Computed values

Crystal & Symmetry & experiment & Theory & Remark & Theoretical band gap E$_{g}$ [eV] \\
\hline
Li$_{2}$V$_{2}$Mo$_{3}$S$_{10}$ & Cmcm & - & HSE06 & - & 1.36 \\
LiBa$_{2}$BiSe & P6$_{3}$/mmc & - & DD-r2SCANH with spin-orbit coupling & - & 1.08 \\
Na2B4N5H & Pnma & - & PBEsol & - & 2.82 \\
CsPrMgTe$_{3}$ & Cmcm & - & HSE06 & 4f levels left out & 2.27 \\
vacancy-ordered double perovskite cesium platinum iodide & - & band gap = 1.3 eV (powder, experimental gap) & DD-r2SCANH with spin-orbit coupling & - & 1.78 \\
ordered KTa$_{0.5}$Nb$_{0.5}$O$_{2}$ & Pmma & - & HSE06 with spin-orbit coupling & - & 2.06 \\
Ag$_{7}$S$_{4}$ & P2$_{1}$ & - & HSE06 & - & 0.00 \\
SrLu$_{2}$Se$_{4}$ & Pnma & - & r2SCAN & - & 1.82 \\
Zr$_{2}$AgZn & Fm$\bar{3}$m & - & r2SCAN & - & 0.00 \\
Ge2Ir3O10 & Cmmm & - & r2SCAN & - & 0.00 \\
K$_{5}$AgPb$_{3}$I$_{12}$ & P2/m & - & HSEsol & - & 3.47 \\
NaLaYAl$_{7}$C$_{7}$ & P3m1 & - & r2SCAN & - & 0.00 \\